At the DFT (LDA) level, a 2D form of TiVP2S6 (biaxial in-plane strain ε = +1.6%) shows a magnetic moment per atom of 0.10 μB/atom.
According to SCAN, hexagonal CsLuMn2O6 (No. 187) (under an applied pressure of 1.5 GPa) has a magnetic moment per atom of 0.60 μB/atom.
According to PBE+U, monoclinic RbK7Mn2O6 (No. 12) has a magnetic moment per atom of 0.00 μB/atom.
According to DFT (r2SCAN), tetragonal BaMn2Sb2 (No. 139) has a magnetic moment per atom of 0.00 μB/atom.
According to DFT (r2SCAN), orthorhombic Cs2MnSnTe4 (No. 70) has a magnetic moment per atom of 0.62 μB/atom.
At the DFT (r2SCAN) level, rhombohedral PdFe (No. 166) (remark: not the ground state) shows a magnetic moment per atom of 0.00 μB/atom. In the lab, Fe0.5Pd0.5 (alloy, Fm-3m) shows a saturation moment per atom of 1.586 μB.
According to HSEsol, Zr11VO24 (Pmm2) has a magnetic moment per atom of 0.03 μB/atom.
At the DFT-PBE level, orthorhombic Ti6Co3Al7 (No. 25) ([100], [010] shear strain component = +1.2%) shows a magnetic moment per atom of 0.05 μB/atom.